Calculated properties

| crystal | symmetry | system | method | computed minimum direct band gap [eV] | experimental value |
|---|---|---|---|---|---|
| AlGa$_5$P$_6$ | C222 | - | PBEsol+D3(BJ) | 1.508 | - |
| layered lithium cobalt oxide | R$\bar{3}$m | - | DFT-HSE06 | 4.085 | - |
| Li2KInF6 | Fm-3m | - | DFT (LDA) | 4.403 | - |
| wolframite-type ScTaO4 | P2/c | +0.8% biaxial strain in the (100) plane | vdW-DF-C09 | 4.026 | - |
| HfO$_6$Pb$_2$Sn | Pmm2 | - | mBJ | 3.614 | - |
| wurtzite aluminum nitride | P6$_3$mc | - | DFT-PBE | 4.007 | band gap 5.9 eV (hexagonal, 293 K) |
| LaGaO3 | I4/mcm | on the lattice of LaAlO3 | DFT-r2SCAN | 4.211 | unstrained LaGaO3 (Pnma): band gap 4.4 eV |
| Pb4S2SeTe | R3m | - | DFT-HSE06 | 0.829 | - |
| MoSi$_6$W$_2$ | C222 | -0.5% uniaxial strain along [001] | DFT-HSE06 | 0.979 | - |
| cubic lead hafnate | Pm$\bar{3}$m | started as Pmmm | DFT-PBE | 2.476 | PbHfO3 (perovskite, Pbam): band gap 3.4 eV (optical measurement) |
| BiO$_6$Pb$_2$Ta | Amm2 | +3.38% shear strain between [001] and [100] | DFT-HSE06 | 2.857 | - |
| S$_3$TeW$_2$ | P3m1 | - | GW (G₀W₀@LDA) | 1.530 | - |